First-principles data

Task: estimate the HSE06+D3 result for C6H5BrN2 [P-1, triclinic] (at 4 GPa).
Answer: calculated E_gap 2.80 eV

Task: estimate the rVV10 result for C7H8Te [P21].
Answer: directionally averaged hole effective mass (harmonic mean) 2.244 mₑ

Task: estimate the LDA result for TiNiAl6 [C2/m, monoclinic] (C2/m ordering, 83% unlike pairs) (remark: doubtful: it includes the strain energy of another functional's geometry).
Answer: ΔE relative to the C2/m ordered structure (50% unlike pairs) 3.000 meV atom⁻¹

Q: What does r2SCAN give for Zr3PO [R3, rhombohedral] (R3 ordering, 62% unlike pairs)?
A: The calculated E_gap is 0.00 eV.

Q: What does r2SCAN give for Pt3C [P6_322, hexagonal]?
A: The mean density of states in a window of roughly ±0.2 eV centred on E_F is 0.526 states/eV per atom.

Task: estimate the rMS-RPBEl result for LiTiPb2O6 [I4/m, tetragonal] (remark: doubtful: it includes the strain energy of another functional's geometry).
Answer: formation energy -1.33 eV/atom

Q: What does HSE06 give for ZnCrSi4O10 [P4/ncc, tetragonal]?
A: The formation energy is -2.59 eV/atom.

Q: What does TM give for Rb2TlCl5 [I4mm, tetragonal]?
A: The directionally averaged hole effective mass (harmonic mean) is 1.883 mₑ and the 50th-percentile optical transition energy is 8.324 eV.

Task: estimate the EAM (force field) result for FeAgCu2 [I-4m2, tetragonal].
Answer: arithmetic mean of the Voigt and Reuss shear moduli 23.47 GPa, VRH-averaged elastic modulus E 65.69 GPa, elastic stiffness c11 119.9 GPa, elastic stiffness c12 107.5 GPa, elastic stiffness c13 100.1 GPa and elastic stiffness c33 123.0 GPa

Task: estimate the r2SCAN result for La6LuGaO [F-43m].
Answer: cell volume per atom 30.4 Å3/atom

Task: estimate the HSE06 result for SrNiBr6 [R-3, rhombohedral].
Answer: elastic stiffness c33 40.50 GPa, elastic stiffness c44 10.90 GPa, ν_VRH 0.336, polycrystalline longitudinal sound velocity 2.684 km/s, aggregate shear-wave velocity V_S 1.334 km/s and Θ_D (elastic) 143.7 K

Q: What does PET-OMat-S (machine-learned potential) give for PbCd2HgSe4 [Ama2, orthorhombic]?
A: The arithmetic mean of the Voigt and Reuss shear moduli is 6.97 GPa, the VRH-averaged elastic modulus E is 19.72 GPa, the highest zone-center phonon frequency of the computed cell is 168.3 cm-1, the ΔE relative to the I-42m configuration is 0.283 meV atom⁻¹, the ν_VRH is 0.415 and the polycrystalline longitudinal sound velocity is 2.825 km/s.

Task: estimate the r2SCAN+rVV10 result for Ge8SiC7 [P3m1, trigonal] (+1.6% equibiaxial strain in (0001)).
Answer: lattice strain Δd/d_0 of the (0001) planes -0.189 %

Task: estimate the PBEsol result for BaMnFeP2O8 [R3, rhombohedral] (remark: not the ground state; doubtful: two programs disagree under PBEsol).
Answer: net magnetization 0.69 μ_B/atom

Task: estimate the SevenNet-0 (machine-learned potential) result for Hf8Pt [I4/mmm, tetragonal].
Answer: cell volume per atom 21.0 Å3/atom

Q: What does rev-vdW-DF2 give for orthorhombic GeS [Pnma] (+1.8% shear strain between [010] and [001]) (remark: doubtful)?
A: The extinction coefficient at 589 nm is 1.073.

Task: estimate the r2SCAN result for TaNbAu8 [P4/m, tetragonal].
Answer: cell volume per atom 17.4 Å3/atom

Task: estimate the SOGGA result for MoNbSeTe3 [P3m1, trigonal].
Answer: calculated E_gap 0.00 eV

Q: What does r2SCAN give for CO2 [C222_1, orthorhombic]?
A: The electron band mass is 1.72 mₑ.

Task: estimate the PBEsol result for U3ReO12 [Im-3m, cubic] (+2.25% equibiaxial strain in (110)).
Answer: net magnetization 0.04 μ_B/atom

Q: What does PBEsol+DMFT give for Pd5AuIn4 [P4/mmm] (+3% biaxial strain in the (100) plane)?
A: The calculated E_gap is 0.00 eV.

Q: What does rev-vdW-DF2 give for Cr2S3Se [P3m1] (+1% biaxial strain in the (0001) plane, other dimensions held) (remark: doubtful: the gap is so narrow that the bands may be crossed or inverted)?
A: The calculated E_gap is 0.12 eV.

Q: What does HSE06 give for NiCu2Al4 [Cmmm, orthorhombic]?
A: The incompressibility is 124 GPa.

As measured, SnSe (Fm-3m) at ambient pressure has a volume of 27.27 Å³/atom (diffraction).
Task: estimate the rVV10 result for β-SnSe (at 0.5 GPa).
Answer: cell volume per atom 27.8 Å3/atom